Within DFT-PBE, the (010) facet of orthorhombic Ge2N2O (Cmc2_1, no. 36) (film 5.8 angstroms in thickness) is found to have a CBM depth below vacuum of 4.65 eV.

Within DFT-PBEsol, triclinic Mg2H4MoWO10 (P1, no. 1) is found to have a conduction-band effective mass of 4.13 m0.

A S-on-Se substitution in 1T-platinum diselenide (P-3m1, no. 164) (substituted fraction x = 1/18) was studied in PET-OMat-S (machine-learned potential) (remark: doubtful: it includes the strain energy of another functional's geometry), where its substitution energy equals 0.11 eV.

The (100) surface of In3Ga2As5 (I-4m2) (8.5 Å film) was studied in CHGNet 0.3.0 (machine-learned potential), where its surface energy per unit area equals 0.18 J/m^2.

Within DFT-PBE, the (001) facet of tetragonal stannous fluoride (P4_12_12, no. 92) (film 6.4 angstroms in thickness) is found to have a surface energy per unit area of 0.32 J/m^2.

Within DFT-PBE, a Fe-on-Al substitution (site 1 of 3) in orthorhombic RuPtCu2Al4 (Cmm2, no. 35) (25% Fe doping) is found to have a density of states within about 0.4 eV of the Fermi energy of 0.478 states/eV per atom, a spin polarization near the Fermi level of -12.49 %, a total magnetic moment per cell of 3.416 Bohr magnetons and a largest local magnetic moment (spin contribution) of 2.762 Bohr magnetons.

As measured, TaS2 (P63/mmc) has a work function of 5.6 eV. Within DFT-PBE, a sheet of 2H-TaS2 (P63/mmc) (5 layers) is found to have an electron work function of 6.01 eV.

Within MACE-MPA-0+D3(BJ) (machine-learned potential), Mg3Zn2O5 (I4/mmm) is found to have a volume per atom of 9.6 Å³ per atom.

Within AM05, a neutral Y interstitial in beta-Y2Si2O7 (C2/m) (33-atom cell) is found to have a total magnetic moment per cell of 0.938 Bohr magnetons and a largest local magnetic moment (spin contribution) of 0.176 Bohr magnetons.

Within DFT-PBE, monoclinic Zn6SSe5 (Cm, no. 8) is found to have a transverse wave speed c_T in a polycrystalline solid of 2.389 km/s and a Debye temperature from elastic constants of 279.1 K.

Within DFT-PBE, the (110) facet of wilkmanite (trinickel tetraselenide) (C2/m, no. 12) (film 3.5 angstroms in thickness) is found to have a ⟨d_NN⟩ of 2.316 Å, a vertical distance between the film's topmost and bottommost nuclei of 2.399 Å and a shortest interatomic distance of 2.308 Å.

monoclinic W4S5SeTe2 (Cm, no. 8) was studied in DFT-r2SCAN (remark: doubtful: it includes the strain energy of another functional's geometry), where its formation energy from the elements equals -0.61 eV/atom.

Within DFT-PBEsol, GeSiO4 (P2) is found to have a formation energy from the elements of -2.25 eV/atom.

A 2D slab of monoclinic Li3AlGa2S6 (C2, no. 5) (2-layer slab) was studied in PBE+D3, where its calculated direct gap E_g,dir equals 2.406 eV.

The (010) facet of orthorhombic molybdenum diphosphide (Cmc2_1, no. 36) (film 22.3 angstroms in thickness) was studied in DFT-PBEsol, where its electron work function equals 4.85 eV.

Within DFT (LDA), the (110) facet of molybdenum (film 19.8 angstroms in thickness) is found to have a ⟨d_NN⟩ of 2.659 Å, a vertical distance between the film's topmost and bottommost nuclei of 17.45 Å and a shortest interatomic distance of 2.615 Å.

Within PBE+rVV10L, tetragonal ordered Hf0.75Zr0.25O2 (I-42m, no. 121) is found to have a calculated E_gap of 4.43 eV.

Within DFT-PBEsol, a neutral Ni-on-Si antisite in B20 NiSi (P213) (32-atom cell) is found to have an average displacement of first-nearest-neighbor atoms away from the defect site of 0.141 Å and a maximum host-atom displacement of 0.173 Å.

Si substituting for Ge (site 1 of 2) in HfZrGe2O8 (I-4) (1 in 4) was studied in DFT-PBE, where its calculated maximum gap around the Fermi energy equals 3.933 eV and its calculated E_LUMO − E_HOMO equals 3.933 eV.

Hf4ZrS10 (C2/m) was studied in SevenNet-0+D3(BJ) (machine-learned potential), where its volume per atom equals 21.5 Å³ per atom.

Br substituting for Se in Mg2SSe (P-4m2) (1 in 8) was studied in DFT-PBE, where its calculated maximum gap around the Fermi energy equals 2.518 eV and its calculated E_LUMO − E_HOMO equals 0.000 eV.

Within DFT-PBEsol, the (010) facet of orthorhombic YSc3InN5 (Imm2, no. 44) (film 6.9 angstroms in thickness) is found to have a ⟨d_NN⟩ of 2.227 Å, a vertical distance between the film's topmost and bottommost nuclei of 4.708 Å and a shortest interatomic distance of 2.144 Å.

A 2D slab of rhombohedral ordered CrCl1.5Br1.5 (R3, no. 146) (1-layer slab) was studied in rev-vdW-DF2, where its cleavage energy E_cl equals 0.22 J/m^2.

Within PET-OMAD-S (machine-learned potential), orthorhombic In3Sb (Pmm2, no. 25) (remark: doubtful: it relaxed to a cell whose proportions differ from the given one's by over 8%) is found to have a formation energy from the elements of 0.03 eV/atom.

Within DFT-PBEsol, the (110) facet of tetragonal CoNiSi4 (I4_1/amd, no. 141) (film 7.6 angstroms in thickness) is found to have a density of states within about 0.2 eV of the Fermi energy of 0.380 states/eV per atom.

Within DFT-r2SCAN, the (010) facet of orthorhombic zirconium germanate (Cmmm, no. 65) (film 16.7 angstroms in thickness) is found to have a calculated E_gap of 1.57 eV.

Within DFT-PBE, tetragonal Mg2CdAs2 (P-4m2, no. 115) is found to have an a of 3.941 Å and a unit cell dimension c of 7.120 Å.

trigonal MoVS4 (P-3m1, no. 164) was studied in AM05, where its density of states within about 0.4 eV of the Fermi energy equals 0.385 states/eV per atom and its largest local magnetic moment (spin contribution) equals 0.019 Bohr magnetons.

Experiment gives Ba0.5Sr0.5TiO3 (alloy, Pm-3m) an optical gap of 3.2 eV (film, spin-coated at 8000 rpm on Si, annealed at 850 C, Tauc plot from reflectance). A neutral Ti vacancy defect in orthorhombic BST50 (Imm2, no. 44) (30 atoms per supercell) was studied in HSEsol, where its calculated maximum gap around the Fermi energy equals 2.485 eV, its calculated E_LUMO − E_HOMO equals 0.000 eV, its total magnetic moment per cell equals 4 Bohr magnetons and its largest local magnetic moment (spin contribution) equals 0.455 Bohr magnetons.

orthorhombic CoNi2Si6 (Immm, no. 71) was studied in DFT (LDA), where its density of states within about 0.2 eV of the Fermi energy equals 0.165 states/eV per atom.

A Cl-on-S substitution in trigonal Hf2SSe2Te (P3m1, no. 156) (at a (0001) biaxial strain of +1.2% (ordered structure's axes), site fraction 1/4) was studied in rSCAN (remark: doubtful: it includes the strain energy of another functional's geometry), where its substitution energy equals 0.24 eV.

Ge substituting for Si (site 2 of 2) in HfZrSi2O8 (I-4m2) (1 in 8) was studied in DFT-PBE (remark: doubtful: it includes the strain energy of another functional's geometry), where its substitution energy equals 3.72 eV.